Calculated properties

DFT-PBEsol run on TiS (P-6m2) finished: average volume per atom = 14.3 Å3/atom [experiment: TiS (R-3m): volume 14.86 Å³/atom (diffraction)]